With PBEsol, we obtain for Cd3Ti3O [Fd-3m] a total magnetic moment per atom of 0.00 Bohr magnetons per atom.
Calculations on In5AuTe8 [P-42m] with r2SCAN+rVV10 yield a hydrogenic donor binding energy of 6.7 meV, a donor Bohr radius of 77.3 angstrom and a static relative permittivity εr screening a point charge of 13.9.
With r2SCAN, we obtain for a (010) slab of Cu2TlO2 [Pbcm] a surface energy of 0.12 J/m².
With r2SCAN+rVV10, we obtain for a (30-31) slab of TaRaSe3 [P6_3/mmc] a surface energy of 0.54 J/m².
Calculations on Mg_Ti in Ruddlesden–Popper Ti3Sr4O10 with r2SCAN, against HSE06's band edges yield an ionization energy of the deepest defect level, measured from the nearer band edge of 0.69 eV, a defect PL peak position of 1.60 eV and a classical energy barrier to non-radiative capture at the defect of 0.60 eV.
With HSE06, we obtain for Al15Mg8CuO32 [R-3m] a computed energy gap of 3.24 eV.
Calculations on Ca3ZnV4(PO4)8 [C2/m] with r2SCAN+U yield a total magnetic moment per atom of 0.00 Bohr magnetons per atom.
Calculations on MnFe14Rh [Cmmm] with r2SCAN yield a ρ_calc of 8.01 g/cm3, a formation energy with respect to competing phases of 45 meV/atom, a cohesive energy (E_coh) of 4.64 eV atom⁻¹ and a density of states at the Fermi energy of 0.57 per eV per atom.
Calculations on Cd2ZnSe3 [Imm2] with DD-r2SCANH with spin-orbit coupling yield a computed energy gap of 1.95 eV. Experimentally, Cd2ZnSe3 (alloy, P63mc) has a band gap of 1.99 eV (295 K, photoluminescence).
With band alignment (HSE06, as a correction to r2SCAN+rVV10), we obtain for the (11-20) surface of CdGaSbS [R3m] a HSE06 driving force for photocatalytic H₂ evolution at pH 7 of -0.10 eV, a HSE06 driving force for water oxidation at pH 7 of -0.23 eV and a HSE06 limiting driving force for water splitting at pH 7 on the most stable surface of -0.23 eV.
With r2SCAN, we obtain for IrLaO3 [Pnma] a computed energy gap of 1.10 eV.
Calculations on Sn4Zr3Er2 [P6_3/mcm] with r2SCAN (remark: 4f levels left out) yield a computed energy gap of 0.00 eV.
With r2SCAN+rVV10, we obtain for Al2HfGe [I4/mmm] a V/N of 16.8 Å3/atom.
With HSE06, we obtain for AgTa2Te4 [C2/m] a formation enthalpy of -0.38 eV atom⁻¹.
Calculations on a (100) slab of Sc5Te8 [C2/m] with r2SCAN yield a surface energy of 0.45 J/m².
Calculations on ScCo3Si2 [P6/mmm] with r2SCAN yield a total magnetic moment per atom of 0.00 Bohr magnetons per atom.